crystal & symmetry & system & theory & remark & result & experiment \\
\hline
NaSnFBr2 & P4/mmm & - & PET-MAD-S 1.6 (machine-learned potential) & - & formation energy -1.57 eV per atom & - \\
alpha-Ti & P6$_{3}$/mmc, #194 & - & PET-OMAD-S (machine-learned potential) & without LO-TO splitting & highest zone-center phonon 225 cm⁻¹ & - \\
PbHfO$_{3}$ & P4mm, #99 & - & PET-OMAD-S (machine-learned potential) & - & volume 14.0 Å³ per atom & PbHfO3 (Pbam): volume 13.97 Å³/atom (diffraction) \\
C & R-3m & started as R-3m (form 2) & rev-vdW-DF2 & - & energy relative to the P63/mmc structure 6.16 meV/atom & - \\
WMoS2Se2 & Pm & - & PBE+D3(BJ) & - & shortest distance from Mo to its first shell of neighbours 2.401 Å; longest distance from Mo to its first shell of neighbours 2.531 Å & - \\
ordered Sn$_{0.25}$Si$_{0.75}$O$_{2}$ & Immm, #71 & - & MS2 & doubtful: it includes the strain energy of another functional's geometry & formation energy -2.29 eV per atom & - \\
BiCuSeO & P4/nmm, #129 & 4 GPa & PET-OMat-S+D3(BJ) (machine-learned potential) & - & lowest optical phonon at the zone centre (negative if imaginary) 65.15 cm⁻¹ & - \\
MnAu$_{2}$ & I4/mmm, #139 & 5 GPa & r2SCAN & - & magnetic moment 1.37 μB per atom & MnAu2 (tetragonal, I4/mmm) at ambient pressure: saturation moment per atom 1.13 μB (in a saturating field, field-induced ferromagnetic state, fields up to 300 kOe, pulsed-field magnetization) \\